First-principles data

cubanite (CuFe2S3) in Pnma; revPBE+D3 (remark: D3 may have made this false; it relaxed far from the starting structure); formation energy from the elements: -0.50 eV/atom
cubic antiperovskite MgNi3C; HSE06+D3; formation energy from the elements: -0.15 eV/atom
ErPO4 in I41/amd; MS2; formation energy from the elements: -3.13 eV/atom; vs experiment: formation enthalpy = -1985 kJ/mol (powder, 298 K, oxide-melt drop solution calorimetry)
Rh2FeSn in I4/mmm; r2SCAN0; formation energy from the elements: -0.73 eV/atom
rock salt NaCl in Fm-3m; HSEsol; formation energy from the elements: -1.96 eV/atom; vs experiment: formation enthalpy = -411.3 kJ/mol (cubic, 298 K)
BaSn5 in P6/mmm; optB88-vdW; formation energy from the elements: -0.34 eV/atom
monoclinic Ba1 S2 Sn1 in P21/c; r2SCAN0; formation energy from the elements: -1.55 eV/atom
monoclinic tantalum pentachloride in C2/m; DFT (PBE) (remark: it relaxed far from the starting structure); formation energy from the elements: -1.41 eV/atom; vs experiment: formation enthalpy = -859 kJ/mol (monoclinic, 298 K)